First-principles data

- Fe6GeGa (P-6m2, hexagonal): HSE06 computed Eg 0.00 eV
- Ga4P3Sb (I-42m), (100) surface, 14.0 Å film: LDA computed Eg 0.20 eV
- ordered Cd0.5Zn0.5O (Pna21, orthorhombic), (100) face, 8.8 Å thick film: r²SCAN+rVV10 computed Eg 0.80 eV
- TiCu3 intermetallic (Pm-3m, cubic): PBEsol+DMFT computed Eg 0.00 eV
- Ti2SnN (R3m): HSE06 computed Eg 0.00 eV
- KSO4 (P-1, triclinic): PBEsol computed Eg 3.76 eV
- TaSiP, thin film exposing the (100) face, slab thickness of about 8 Å, indexed in the ordered cell, Ta atoms nearest the surface replaced with W: mBEEF computed Eg 0.00 eV
- MgAgBi intermetallic (P4/nmm, tetragonal): HSE06 computed Eg 0.00 eV
- Y6P2As3Sb (C2/m, monoclinic): PBEsol computed Eg 0.00 eV
- Hg2GeTe4 (Fmm2, orthorhombic): HSE06 computed Eg 1.18 eV [experiment: Hg2GeTe4 (I-4): band gap 0.4 eV (polycrystal, Goldsmid-Sharp estimate from the measured Seebeck maximum)]
- Sc2MnC2 (C2/m), (001) surface, 10.8 Å film: HSE06 computed Eg 0.00 eV
- Ti2CrAg intermetallic (P4/mmm, tetragonal): r2SCAN computed Eg 0.00 eV
- MgYAl4 intermetallic, thin film exposing the (100) face, ~9 Å thick ({11-20} of the parent hexagonal lattice): HSE06 computed Eg 0.00 eV
- ordered Ga0.75Al0.25N (Cm, monoclinic), (010) face, 7.9 Å thick film: PBE0@PBE computed Eg 3.90 eV [experiment: Ga0.75Al0.25N (alloy, P63mc): band gap 3.95 eV (film, 106 nm, 300 K, spectroscopic ellipsometry)]
- CaPt2GeSi (P4/nmm), (100) surface, 6.4 Å film: r2SCAN computed Eg 0.00 eV
- Zr2Co2Al intermetallic (Immm, orthorhombic), (010) face, 15.6 Å thick film: HSE06 computed Eg 0.00 eV